Al1 In4 P3 Sb2 in I-4m2, (100) facet, 6.4-Å-thick slab by HSE06 hybrid DFT → calculated VBM–CBM gap 0.53 eV
Hf2PtAl2 in P4/mbm by r2SCAN meta-GGA → unit cell dimension a 6.429 Å, unit-cell parameter c 4.290 Å
Na4 O5 Tc1 in I4, neutral missing oxygen atom (5-fold site), 30-atom supercell, referenced to the pure elements by DFT (PBEsol) → formation energy E_f 3.54 eV
Hg5 S3 Se2 in C2, (100) facet, 9.5-Å-thick slab by HSE06 hybrid DFT → ionization potential 6.30 eV
stannite-type Cu₂CdSnTe₄, strontium substitutional on cadmium, 1 out of 4 by r2SCAN meta-GGA (remark: doubtful) → calculated width of the largest electronic gap close to EF 0.294 eV
B2 ScZn in Pm-3m, (110) surface, 4.7 Å film by r2SCAN+D3(BJ)-ATM → work function φ 3.72 eV
Ba1 Co2 N2, (101) film, roughly 8 angstroms thick, using the ordered phase's crystallographic axes, outermost cobalt atoms replaced by copper by HISS → total magnetic moment per atom 0.40 μB per atom
C1 Ge4 Si1 in I-4m2, neutral silicon-on-germanium antisite defect (next to 2 Ge and 2 Si), periodic cell with 30 atoms by MVS → DOS within ~0.4 eV of EF 0.033 states/eV per atom
BaPdAlSi2 in I-4m2, (100) surface, 8.6 Å film by r2SCAN+rVV10 → DOS within ~0.2 eV of EF 0.377 states/eV per atom
Au3 Mg5 in I4/mcm by DFT (PBEsol) → bulk elastic modulus 75 GPa
zinc-blende GaP in F-43m, tungsten substitutional on gallium, 1 out of 16 by DD-PBE0 → calculated width of the largest electronic gap close to EF 0.578 eV, calculated gap between the highest occupied and lowest unoccupied levels 0.000 eV, total spin moment ms of the cell 1 μ_B, largest single-site spin moment (m_max) 0.552 μ_B; vs observed: undoped GaP (zincblende, F-43m): band gap 2.3 eV (300 K)
K1 S1 Tl1 in Pnma by r2SCAN meta-GGA → me* 0.59 m_0
In1 Mn1 Sc1 Se3 in Cmcm, (110) facet, 7.4-Å-thick slab by r2SCAN meta-GGA (remark: not the ground state) → ionization potential 4.74 eV
Ag1 Al1 Ga1 Li1 S4 in I-4 by rSCAN → volume per atom 20.7 A^3/atom
SnGe5 in Cmc21 by DFT (PBEsol) → formation energy per atom 0.03 eV atom⁻¹
weberite Ca₂Sb₂O₇, iridium substitutional on antimony (site 1 of 2), 1 out of 8 by HSE06 hybrid DFT (remark: doubtful: differences from other cells or methods may come from unequal k-meshes, smearings or other settings) → largest single-site spin moment (m_max) 1.035 μ_B
monoclinic Cu2SiS3 in Cc, Bi substituting for Si, 1 in 6 by r2SCAN meta-GGA → calculated width of the largest electronic gap close to EF 1.498 eV, calculated gap between the highest occupied and lowest unoccupied levels 0.000 eV; vs observed: undoped Cu2SiS3 (Cc): band gap 2.56 eV (powder)
Sc2PtRh7In6 in Pm by PET-OMat-S (machine-learned potential) → formation energy per atom -0.62 eV atom⁻¹
Fe1 O4 P1 in C222₁, aluminum substitutional on iron, 1 out of 4 by PBEsol+DMFT (remark: not the ground state) → maximum PM-phase persistent d-shell moment 4.705 μ_B, max. instantaneous d moment 4.732 μ_B
Al1 Cu1 Pt2 in I4/mmm, (100) facet, 9.9-Å-thick slab by HSE06 hybrid DFT (remark: doubtful: it includes the strain energy of another functional's geometry) → surface energy σ 1.98 J m⁻²
Hf5CuSb3 in P63/mcm, neutral Hf-on-Cu antisite, 36-atom cell by r2SCAN meta-GGA → DOS within ~0.4 eV of EF 0.576 states/eV per atom
Au3 In3 Pd1 Sn3 in P3m1 by HISS (remark: doubtful) → DOS within ~0.4 eV of EF 0.257 states/eV per atom
Hf3ZrNb2V2N8 in P1 by PBEsol+DMFT → maximum PM-phase persistent d-shell moment 0.466 μ_B, max. instantaneous d moment 1.777 μ_B, quasiparticle mass enhancement 1/Z 1.462
As1 K1 in P2₁2₁2₁, neutral missing potassium atom (5-fold site), 32-atom cell, K-rich growth conditions by PET-OMat-S (machine-learned potential) → formation energy E_f 0.91 eV
VPt3Zn2, (110) film, about 8 Å thick ({110} on the underlying tetragonal axes), with Ni for the outermost Pt by r2SCAN meta-GGA → total magnetic moment per atom 0.38 μB per atom
MgIr8, (110) film, about 12 Å thick ({100} on the underlying cubic axes), with Ru for the outermost Ir by HISS → calculated VBM–CBM gap 0.00 eV
Gd1 S2 in P2₁/c, (001) facet, 11.6-Å-thick slab by HSE06 hybrid DFT → calculated VBM–CBM gap 1.94 eV
Al1 Cr2 O6 Sc1 in R3, neutral interstitial scandium, periodic cell with 40 atoms by r2SCAN meta-GGA → total spin moment ms of the cell 21 μ_B, largest single-site spin moment (m_max) 2.413 μ_B
Ag1 Au3 Ba2 Ga4 in P-4m2, neutral missing barium atom, periodic cell with 30 atoms by HSEsol → DOS within ~0.4 eV of EF 0.447 states/eV per atom
Au2 Gd1 Si2 in I4/mmm by DFT (PBEsol) → DOS within ~0.2 eV of EF 0.337 states/eV per atom, spin polarization ratio near the Fermi energy -24.60 %, largest single-site spin moment (m_max) 6.949 μ_B
BaRh2GaAs in I4mm, Hg substituting for Ga, 1 in 5 by HSE06 hybrid DFT → substitutional energy 1.30 eV
C5 O1 Ti6 in C2/m, (010) facet, 9.1-Å-thick slab by r2SCAN meta-GGA → DOS within ~0.2 eV of EF 0.443 states/eV per atom